{"formula": "titanium nitride (TiN)", "sg": "P63/mmc", "case": "no spin", "xc": "DFT (r2SCAN)", "density [g/cm³]": 5.35, "cohesive energy [eV/atom]": 6.60, "states at Fermi level [per eV per atom]": 0.375, "lab value": "TiN (NaCl type, Fm-3m): cohesive energy = 6.6 eV per atom; TiN (cubic, Fm-3m): density = 5.44 g/cm³ (theoretical density)"}
{"formula": "CuBe2BS4", "sg": "I-4", "case": "(101) surface", "xc": "DFT (r2SCAN)", "surface energy [J/m²]": 0.82}
{"formula": "RbTlEr4Ta2W4O24", "sg": "P2", "xc": "PBE0", "remark": "without LO-TO splitting", "highest zone-center phonon frequency [cm⁻¹]": 1001}
{"formula": "ilmenite-type NiMnO3", "sg": "R-3", "xc": "r2SCAN+U", "formation energy [eV per atom]": -1.66}
{"formula": "Ag3AuIn2Ga2Te8", "sg": "P-4", "case": "temperature: 900, bands: hse06, carriers: holes, doping: 19", "xc": "derived from AMSET without the carriers' screening of phonons (r2SCAN's bands fitted to HSE06's, with spin-orbit coupling), and from the phonons' Boltzmann equation (r2SCAN+rVV10)", "peak figure of merit with holes at 900 K for the lattice scaled from 300 K": 3.73}
{"formula": "Lu4Ti3O12", "sg": "P-1", "xc": "DFT (r2SCAN)", "volume [Å³ per atom]": 11.7}
{"formula": "NiCr2O7", "sg": "P21", "case": "temperature: 300", "xc": "hybrid DFT (HSE06)", "share of the heat-carrying phonons' scattering that is by four-phonon collisions at 300 K by the Boltzmann equation in HSE06 [%]": 37.7, "free path beyond which half of the heat is carried at 300 K by the Boltzmann equation in HSE06 [nm]": 12.9}
{"formula": "(010) K4AuO surface", "sg": "Cmcm", "xc": "r2SCAN+rVV10", "surface energy [J/m²]": 0.18}
{"formula": "TiRuO4", "sg": "P21/c", "xc": "DFT (r2SCAN)", "density [g/cm³]": 5.61, "energy above competing phases [meV/atom]": 25, "cohesive energy [eV/atom]": 5.96}
{"formula": "Mo2O", "sg": "I41/amd", "xc": "r2SCAN, from the Fermi surface", "mean plasma frequency [eV]": 4.83}
{"formula": "Ca7Cr4O16(PO4)2", "sg": "P1", "xc": "r2SCAN+U", "density [g/cm³]": 2.85, "energy above competing phases [meV/atom]": 67}
{"formula": "Ti3N", "sg": "R-3c", "xc": "DFT (r2SCAN)", "density [g/cm³]": 4.75, "energy above competing phases [meV/atom]": 27, "cohesive energy [eV/atom]": 5.78, "states at Fermi level [per eV per atom]": 0.75}
{"formula": "KGeNbO5", "sg": "P-1", "xc": "r2SCAN+rVV10", "energy above competing phases [meV/atom]": 37}
{"formula": "ZrNb2SbTe6", "sg": "I4/mmm", "xc": "r2SCAN+rVV10", "calculated band gap [eV]": 0.20}
{"formula": "(211) TiNiZn2 surface", "sg": "F-43m", "case": "no spin", "xc": "DFT (r2SCAN)", "surface energy [J/m²]": 1.94}
{"formula": "orthorhombic Sr2Si", "sg": "Pnma", "xc": "hybrid DFT (HSE06)", "calculated least direct gap [eV]": 0.82}
{"formula": "Sm2MnN2", "sg": "I4/mmm", "case": "double counting: following, bands: r2scan, kelvin: 600", "xc": "r2SCAN+DMFT at 600 K, paramagnetic, with an assumed rate for phonons", "resistivity at 600 K by DMFT [μΩ cm]": 158, "Seebeck coefficient at 600 K by DMFT [μV/K]": 18}
{"formula": "Bi2GeS4", "sg": "Pnma", "xc": "DFT (r2SCAN)", "net magnetic moment [μB per atom]": 0.00}
{"formula": "beta-chromium phosphate", "sg": "Cmcm", "xc": "r2SCAN+U", "largest atomic moment [μB]": 2.41, "magnetisation [T]": 0.00, "lead of parallel spins over the best other order [meV per magnetic atom]": -8, "lab value": "ordered moment = 2.55 μB (for Cr, give or take 0.1, at 5 K, by neutron diffraction, on a powder)"}
{"formula": "SrMg(TeO3)2", "sg": "Pnma", "xc": "DD-RSH-CAM with r2SCAN's spin-orbit coupling", "calculated band gap [eV]": 6.27}
{"formula": "Cd2AsP", "sg": "P21/c", "xc": "r2SCAN+rVV10", "formation energy [eV per atom]": -0.13}
{"formula": "Ge3Si4H2Se3Cl6", "sg": "P21/c", "xc": "r2SCAN+rVV10", "density [g/cm³]": 2.87, "cohesive energy [eV/atom]": 3.59}
{"formula": "KBeH3", "sg": "P63/mmc", "xc": "hybrid DFT (HSE06)", "calculated band gap [eV]": 3.01}
{"formula": "LiAlGeSi6As2", "sg": "P3m1", "xc": "DFT (r2SCAN)", "volume [Å³ per atom]": 21.1}
{"formula": "BeGaBO4", "sg": "I-4", "xc": "DFT (r2SCAN)", "calculated band gap [eV]": 5.15}
{"formula": "Ga4As2S3", "sg": "Cmc21", "case": "wavelength: 266, thickness: 1200, diameter: 40, bias: 3, gap: HSE06, bands: semilocal", "xc": "a photodiode's simulation (drift-diffusion, with HSE06's gap and AMSET on r2SCAN's bands)", "photodiode bandwidth [GHz]": 21.99, "quantum efficiency at 266 nm [%]": 100, "bandwidth-efficiency product [GHz]": 21.99, "saturation current density [A/cm²]": 2068.7}
{"formula": "CeHf7O16", "sg": "P2", "case": "temperature: 300", "xc": "Boltzmann equation in PET-OMat, on a structure that the potential relaxed and DFT didn't", "share of the lattice thermal conductivity that is tunnelling between modes at 300 K by the Boltzmann equation in a learned potential [%]": 9.43, "share of the heat-carrying phonons' scattering that is by four-phonon collisions at 300 K by the Boltzmann equation in a learned potential [%]": 3.4, "free path beyond which half of the heat is carried at 300 K by the Boltzmann equation in a learned potential [nm]": 33.9, "lattice thermal conductivity along a at 300 K by the Boltzmann equation in a learned potential [W/(m K)]": 6.44, "lattice thermal conductivity along b at 300 K by the Boltzmann equation in a learned potential [W/(m K)]": 4.59, "lattice thermal conductivity along c at 300 K by the Boltzmann equation in a learned potential [W/(m K)]": 6.61}
{"formula": "Rb7GaP8O24", "sg": "P1", "xc": "r2SCAN+rVV10", "formation energy [eV per atom]": -2.40}
{"formula": "Cu3Sn", "sg": "P63/mmc", "xc": "r2SCAN+rVV10", "spin polarisation of the current, negative for the minority spin [%]": 0.00, "root-mean-square Fermi velocity [10⁵ m/s]": 10.73, "lowest plasma frequency of any direction [eV]": 7.31, "resistivity times mean free path [10⁻¹⁶ Ω m²]": 10.0, "resistivity times mean free path, along the best axis [10⁻¹⁶ Ω m²]": 9.7, "resistivity times mean free path, along the worst axis [10⁻¹⁶ Ω m²]": 10.1}
{"formula": "K2Zn3Sn2Sb6", "sg": "I-43m", "case": "native Zn interstitial (Zn_i)", "xc": "DFT (r2SCAN)", "remark": "in a cell of 26 atoms", "volume that one added Zn atom takes up [Å³]": 44.1}
{"formula": "PdBi2", "sg": "I4/mcm", "xc": "DFT (r2SCAN)", "bulk modulus [GPa]": 81}
{"formula": "Dy2HfRu3", "sg": "P4/mmm", "xc": "DFT (PBEsol)", "density [g/cm³]": 12.48, "states at Fermi level [per eV per atom]": 0.51}